We ran HSE06 on the Pb_Bi defect in Pd6ZnBi [P4/mmm] (sublattice concentration 1/4) and found that its substitution energy is 0.14 eV.

We ran r2SCAN on the (11-20) face of ordered Mg1.5Zn1.5La [R3m] (film thickness 5.0 Å) and found that its mean distance to the nearest neighbour is 2.988 Å, its distance between the film's outermost nuclei is 3.782 Å and its shortest distance between two atoms is 2.912 Å.

We ran AM05 on full-Heusler ZrNi2Ga and found that its density of states within about 0.4 eV of the Fermi level is 0.728 states/eV per atom.

When V2Ir3Zn [P4/mmm] is calculated with r2SCAN, the lattice constant a is 2.794 Å and the lattice constant c is 10.50 Å.

When the (1 0 0) face of Ti2VC3 [I4/mmm] (film thickness 7.5 Å) is calculated with r2SCAN, the density of states within about 0.2 eV of the Fermi level is 0.336 states/eV per atom.

We ran r2SCAN on the V_Cr⁰ defect (next to 8 Cr) in WCr3 [P4/mmm] (32-atom simulation cell, W-rich chemical potentials) (remark: doubtful) and found that its formation energy is 3.50 eV.

We ran BLYP on the Lu_Ti defect in Sn2TiO4 [P4_2/mbc] (sublattice concentration 1/4) and found that its calculated widest gap near the Fermi level is 1.000 eV and its calculated gap between filled and empty levels is 0.000 eV. Experiment gives undoped Sn2TiO4 (P42/mbc) a band gap of 1.5 eV (powder, surface photovoltage spectroscopy).

When ordered Sn1.5Si1.5N4 [Cc] is calculated with PBEsol (remark: doubtful), the hole mass (harmonic mean over directions) is 1.463 m_e.

We ran r²SCAN+D3(BJ) on Ga substituting for S (site 2 of 3) in HfS3 [P21/m] (1 in 24) and found that its lattice constant a is 5.031 Å, its lattice constant b is 3.585 Å, its lattice constant c is 9.281 Å, its mean distance from the doped site to its nearest neighbour is 2.536 Å and its change in volume per atom is 0.785 %.

We ran HSE06 on a sheet of Cu2CrSe4 [I-42m] (1 layer) and found that its calculated smallest direct gap is 1.355 eV.

When the (0 0 1) face of CsAlSe2 [C2/c] (film thickness 11.1 Å) is calculated with HSE06, the surface energy is 0.41 J/m2.

When the Ti_W defect (site 2 of 2) in monoclinic tungsten trioxide [P2_1/c] (sublattice concentration 1/8) is calculated with r2SCAN, the largest spin moment on one atom is 0.722 μB.

We ran PBEsol on VFe4Al3 [P4/mmm] and found that its lattice constant a is 2.833 Å and its lattice constant c is 11.37 Å.

When the P_N defect (site 2 of 3) in Ga2AlN3 [Cc] (sublattice concentration 1/24) is calculated with LDA (remark: doubtful: it includes the strain energy of another functional's geometry), the substitution energy is 3.28 eV.

When orthorhombic MnAl6 is calculated with HSE06, the density of states within about 0.4 eV of the Fermi level is 0.212 states/eV per atom.

We ran r²SCAN+D4 on the V_O⁰ defect (site 1 of 4) in MgCd3Zn2O6 [R3] (supercell size: 24 atoms) and found that its calculated widest gap near the Fermi level is 0.926 eV and its calculated gap between filled and empty levels is 0.926 eV.